DFT results

Q: What does DFT (LDA) give for ordered Cs0.2K0.8Cl (Immm, no. 71) (remark: doubtful)?
A: The harmonic average of the effective mass of holes over crystal directions is 1.259 mₑ.

Q: What does PET-OMat-S (machine-learned potential) give for Na2HfBr2I4 (C2/m) (remark: without LO-TO splitting)?
A: The maximum zone-center phonon frequency (no LO-TO splitting) is 186 cm⁻¹.

Q: What does MACE-MPA-0 (machine-learned potential) give for ordered Cd0.5Zn0.5SiSb0.5P1.5 (P1, no. 1) (under 4 GPa pressure) (remark: without LO-TO splitting)?
A: The maximum zone-center phonon frequency (no LO-TO splitting) is 454 cm⁻¹.

Task: estimate the DFT-PBEsol result for CuPF6 (Fm-3m, no. 225).
Answer: m_e* 0.55 mₑ

Task: estimate the PET-MAD-S 1.6 (machine-learned potential) result for FrK2I2Br (Cm, no. 8).
Answer: heat of formation -1.89 eV atom⁻¹

Task: estimate the DFT (r2SCAN) result for WMoC (P-3m1, no. 164).
Answer: unit cell dimension a 3.053 Å, cell parameter along the c axis 9.298 Å, ρ_calc 12.91 g cm⁻³ and average nearest-neighbor distance 2.113 Å

Task: estimate the r2SCAN+D3(BJ) result for InTe (R3m).
Answer: computed minimum vertical band gap 0.767 eV
When InTe (tetragonal TlSe-type, I4/mcm) is measured, the band gap is 0.4 eV (77 K, scanning tunnelling spectroscopy).

Task: estimate the DFT (r2SCAN) result for MnSi2 (P6422).
Answer: ρ_calc 5.363 g cm⁻³, average nearest-neighbor distance 2.464 Å, unit cell dimension a 4.322 Å, cell parameter along the c axis 6.380 Å and average distance from the Mn site to its 10 nearest neighbors 2.483 Å
Experiment gives MnSi2 (phase not stated) a density of 5.24 g/cm³ (286 K).

Task: estimate the DFT-PBEsol result for ScC2 (P6/mmm, no. 191) (at the lattice parameters of ScB2).
Answer: average nearest-neighbor distance 2.039 Å and average distance from the C site to its 3 nearest neighbors 1.805 Å

Task: estimate the r2SCAN+rVV10 result for Hf2ZrTi3N6 (C2/m, no. 12) (under 6 GPa pressure).
Answer: DOS within ~0.4 eV of E_F 0.370 states/eV per atom

Task: estimate the DFT-PBEsol result for Cr2FeCoAl8 (I4/mmm) (remark: not the ground state).
Answer: DOS within ~0.4 eV of E_F 0.484 states/eV per atom, spin polarization P close to the Fermi level -4.15 %, G_Hill 82.12 GPa, Hill Young's modulus E_H 205.7 GPa, c11 254.9 GPa and c12 72.04 GPa

Task: estimate the PET-MAD-S 1.6 (machine-learned potential) result for NbIrZn (P-6m2, no. 187).
Answer: bulk elastic modulus 197 GPa

Q: What does DFT (r2SCAN) give for SnGe5S2Te4 (Cm, no. 8) (+1% [100] uniaxial strain)?
A: The lowest Γ-point phonon frequency excluding acoustic modes (imaginary reported as negative) is 24.97 cm⁻¹.

Q: What does DFT (LDA) give for 3R-MoSe2 (R3m) (-2% uniaxial strain along [11-20])?
A: The computed E_g is 0.92 eV.
In experiments on MoSe2 (R3m), the optical gap is 1.54 eV (nanostructure, 1 layer, photoluminescence).

Q: What does DFT (r2SCAN) give for ordered Sc0.75In0.25N (Pm-3m, no. 221) (-1% [111] uniaxial strain)?
A: The energy relative to the unstrained structure is 1.563 meV/atom and the uniaxial normal stress (compression negative) is -3.763 GPa.

Task: estimate the PBEsol+SOC result for TaPt (P4/mmm, no. 123).
Answer: DOS within ~0.2 eV of E_F 0.564 states/eV per atom